Computed values

According to DFT-LDA, Sr<sub>5</sub>Ge<sub>3</sub>O<sub>8</sub> in I4mm has a theoretical minimum direct energy gap of 1.660 eV.
According to vdW-DF-C09, Sc4GaN5 in I-4m2 (on the lattice of In4GaN5) has a theoretical minimum direct energy gap of 2.228 eV.
At the GW (G0W0 from HSE06) level, C<sub>6</sub>H<sub>8</sub>Al<sub>2</sub>O<sub>4</sub> in P-1 (ε_[001] = +2%, uniaxial) shows a theoretical minimum direct energy gap of 5.921 eV.
At the evGW@r2SCAN level, HfAl2F8 in C2/m (-2% biaxial strain in the (010) plane) shows a theoretical minimum direct energy gap of 7.676 eV.
At the HSE06 hybrid DFT level, MgCd<sub>5</sub>Se<sub>6</sub> in C222 shows a theoretical minimum direct energy gap of 1.818 eV and a harmonic mean of the directional hole effective masses of 0.313 m_0.
At the HSE06 hybrid DFT level, MgTiF<sub>6</sub> in P-31c (ε = +3% along [0001], all other strain components zero) shows a theoretical minimum direct energy gap of 6.969 eV, an energy relative to the unstrained structure of 3.114 meV atom⁻¹ and a uniaxial tensile stress (negative in compression) of 3.303 GPa.
At the PBE0 level, ordered Hg<sub>0.5</sub>Zn<sub>0.5</sub>Te in P6<sub>3</sub>mc shows a theoretical minimum direct energy gap of 1.504 eV.
At the HSEsol level, C<sub>6</sub>N<sub>6</sub>O<sub>3</sub> in P2<sub>1</sub>/c (pressure: 4 GPa) shows a theoretical minimum direct energy gap of 4.800 eV.
At the HSE06 hybrid DFT level, Sn2Cd3Hg3Se2Te6 in P1 shows a theoretical minimum direct energy gap of 1.148 eV.
At the r2SCAN meta-GGA level, CuGaSi<sub>2</sub>O<sub>6</sub> in R3 (ε<sub>biax</sub> = +1% in the (0001) plane) shows a theoretical minimum direct energy gap of 0.866 eV.
According to rev-vdW-DF2, β-quartz GeO<sub>2</sub> in P6<sub>2</sub>22 has a theoretical minimum direct energy gap of 3.406 eV. Experiment gives GeO2 (rutile, P42/mnm) a band gap of 4.68 eV (10 K, optical absorption).
According to GW (G0W0 from r2SCAN), cation-ordered rock-salt Li<sub>3</sub>NbO<sub>4</sub> has a theoretical minimum direct energy gap of 6.331 eV.